Computed values

formula, symmetry, system, method, remark, result, measured
YNbO4, P2/c, -, PBEsol, -, "hole effective mass (harmonic mean over directions) 1.722 m₀; Voigt–Reuss–Hill shear modulus 69.50 GPa; E_VRH 182.2 GPa; Poisson's ratio (Voigt–Reuss–Hill average) 0.311; speed of sound (longitudinal, polycrystalline) 6.693 km s⁻¹", -
CsRb2InBr3Cl, Pm, biaxially strained by -0.8% in the (001) plane, PBEsol, -, mean atomic volume 38.9 Å³ per atom, -
WPtS3Te, P3m1, -, rVV10, -, formation energy from the elements -0.31 eV/atom, -
BaPtSi3, I4mm, -, optPBE-vdW, -, electronic DOS in a window of about ±0.2 eV centered on the Fermi energy 0.348 states/eV per atom, -
GaAl3P3Sb, Cm, uniaxially strained by -3% along [010], r²SCAN-L, -, total energy per atom referenced to zero strain 7.711 meV per atom; applied uniaxial stress (σ > 0 for tension) -3.836 GPa, -
Zr2PdNiZn2In2, P-4m2, -, PBEsol, -, mean atomic volume 16.7 Å³ per atom, -
wurtzite CdS, P63mc, biaxially strained by +4.5% in the (0001) plane, PBEsol on HSE06 bands+SOC, -, "directionally averaged electron mobility at 300 K 323.6 cm2/V·s; average electron mobility in the strained plane at 300 K 340.8 cm2/V·s; μn (300 K, normal to strain plane) 289.3 cm2/V·s; isotropically averaged hole mobility (T = 300 K) 25.32 cm2/V·s; ⟨μh⟩ in the strained plane (300 K) 16.60 cm2/V·s; hole mobility perpendicular to the strained plane at 300 K 42.77 cm2/V·s", "unstrained CdS (P63mc): electron mobility = 250 cm²/(V s) (295 K); unstrained CdS (hexagonal, P63mc): hole mobility = 50 cm²/(V s) (300 K, highest reported)"
AuHg2BSe2S2, Pmn21, -, PBEsol, without LO-TO splitting, highest phonon wavenumber at q = 0 (without LO–TO splitting) 668 cm^-1, -